| Formula | Space group | Case | Functional | Calculated VBM–CBM gap [eV] | measured |
|---|---|---|---|---|---|
| S | R-3m | - | N12 | 0.00 | S (native sulfur, Fddd): band gap 2.6 eV (approximate) |
| PtSn4-type Sn4Ir | - | biaxial ε∥ = -3.6%, (010) plane | DFT-r2SCAN | 0.00 | unstrained Sn4Ir (I41/acd): band gap 0 eV (a metal, no gap) |
| half-Heusler BiNiY | - | biaxial ε∥ = -1%, (001) plane | GW (G₀W₀@PBE) | 0.62 | - |
| rhombohedral Zn2Hg2S3Te | No. 160 | - | DFT-HSE06 | 0.00 | - |
| orthorhombic Al3Rh5 | No. 65 | biaxial ε∥ = +1%, (010) plane | HSE12 | 0.00 | - |
| cassiterite (SnO2) | - | - | vdW-DF-cx | 1.12 | band gap 3.6 eV (bulk) |
| Ti4MoWSe2Te10 | Cm | -2% uniaxial strain along [010] | r2SCAN+rVV10 | 0.00 | - |
| trigonal BiMnCsCl6 | No. 149 | - | DFT-r2SCAN | 3.60 | - |
| tetragonal Al5Pt2Ir3 | No. 123 | - | OFR2 | 0.00 | - |
| rhombohedral CuYF6 | No. 148 | - | DFT-r2SCAN | 1.97 | - |
| rhombohedral Al3In4As4P3 | No. 160 | 3 GPa | DFT (LDA) | 0.65 | - |
| cubic CdSn3S4 | No. 221 | biaxial ε∥ = -0.8%, (001) plane | optB88-vdW | 0.00 | - |
| ScGeBiTe4 | - | 2D form | DFT-HSE06 | 1.26 | - |
| monoclinic Ga3Ir2Mg2 | No. 12 | biaxial ε∥ = -1.2%, (001) plane | DFT-r2SCAN | 0.00 | - |
| tetragonal Al2CuNi | No. 123 | biaxial ε∥ = -1%, (001) plane | DFT-HSE06 | 0.00 | - |
| TaWSSe3 | P-3m1 | at 6 GPa | r2SCAN+D3(BJ)-ATM+SOC | 0.00 | - |